Crystal & Space group & Case & Functional & Remark & Result & experiment \\
\hline
GaInTe2 & #187 & - & PBE+D3(BJ) & without LO-TO splitting & highest optical phonon frequency at Γ 271 1/cm & - \\
Cd3SeTe2 & #119 & -3.6% uniaxial strain along [100] & HSE06@PBE & - & calculated Eg 1.1 eV & - \\
bismuth nickelate & #161 & - & PBEsol & - & electronic DOS in a window of about ±0.2 eV centered on the Fermi energy 0.484 states/eV per atom & - \\
MgSe3Zn2 & #44 & - & SevenNet-l3i5 (machine-learned potential) & - & mean atomic volume 25 Å3/atom & - \\
WC-type tantalum carbide & - & - & PBEsol & - & ΔHf -0.3 eV atom⁻¹ & TaC (Fm-3m): formation enthalpy -143.6 kJ/mol (298 K) \\
Se4SnZr & - & two-dimensional structure, +1.5% biaxial strain in its plane & r2SCAN & - & ionization energy 6.3 eV & - \\
KNbS2 & #194 & - & r2SCAN & - & calculated Eg 1.0 eV & - \\
O4TaV & #65 & +1% biaxial strain in the (100) plane, other dimensions held & PET-OMat-S (machine-learned potential) & - & E_strained − E_unstrained 3.686 meV/atom; average in-plane stress (tensile positive) 4.948 GPa & - \\
Hf3TiO8 & P4/mmm & - & PBE & - & calculated Eg 1.4 eV & - \\
B2 MnV & - & -2% biaxial strain in the (001) plane & PBEsol & - & mean atomic volume 11 Å3/atom & unstrained MnV (Pm-3m): volume 12.19 Å³/atom (diffraction) \\
MoO6W & #99 & -0.8% uniaxial strain along [100] & HSEsol & - & calculated Eg (direct) 1.138 eV & - \\
Bi6SeTe5 & #156 & - & GFN1-xTB (tight binding) & - & GH 25.50 GPa; aggregate Young's modulus Y (VRH) 68.58 GPa; elastic stiffness coefficient c11 112.7 GPa; elastic stiffness coefficient c12 40.46 GPa; elastic stiffness coefficient c13 66.68 GPa; elastic stiffness coefficient c33 88.04 GPa & - \\
silicon carbide & #69 & - & PBEsol & - & calculated Eg 0.0 eV & SiC (α, P63mc): band gap 3.1 eV (0 K) \\
Co3GePtSi3 & #146 & - & MACE-MPA-0 (machine-learned potential) & - & mean atomic volume 12 Å3/atom & - \\
WMoTe4 & - & sheet, +1.5% uniaxial strain in its plane, at right angles to a shortest lattice vector, other dimensions held & HSE06@PBE & - & CBM depth below vacuum 3.3 eV & - \\
Hf3NbO8 & #10 & - & PBE & doubtful: it includes the strain energy of another functional's geometry & ΔHf -3.2 eV atom⁻¹ & - \\
BaGe3O9Sn & #188 & at 8 GPa & rigid-ion Morse (force field) & - & mean atomic volume 15 Å3/atom & BaGe3O9Sn (P-6c2) at ambient pressure: volume 15.04 Å³/atom (diffraction) \\
Ge3O8Si & #5 & +2% uniaxial strain along [010], other dimensions held & HSE06 & - & calculated Eg 5.8 eV & - \\
GeO4Si & #113 & - & MACE-MPA-0+D3(BJ) (machine-learned potential) & - & mean atomic volume 9 Å3/atom & - \\
FeLi2O3 & #36 & -2% biaxial strain in the (100) plane & PBEsol0 & doubtful: the cells may differ in a second way, such as a distortion that only some of them made, so their differences needn't come from the stated change & calculated Eg 2.5 eV & - \\
Al4PAs3 & Pmm2 & +2% biaxial strain in the (001) plane & CHGNet 0.3.0 (machine-learned potential) & - & mean atomic volume 23 Å3/atom & - \\
EuZnGa3 & Pm-3m & - & PBE+U & - & total magnetic moment per atom 0.5 μB/atom & - \\
AlGaN2 & #31 & - & PW91 & - & electron effective mass 0.26 m0 & - \\
holmium diboride & #191 & +2% biaxial strain in the (0001) plane & PBE+U & doubtful: the cell isn't fully relaxed & electronic DOS in a window of about ±0.2 eV centered on the Fermi energy 0.323 states/eV per atom; average Fermi velocity 6.011 10⁵ m/s; degree of spin polarisation around EF -0.91 %; maximum local spin moment 3.983 μB; E_strained − E_unstrained 16.95 meV/atom; average in-plane stress (tensile positive) 8.602 GPa & - \\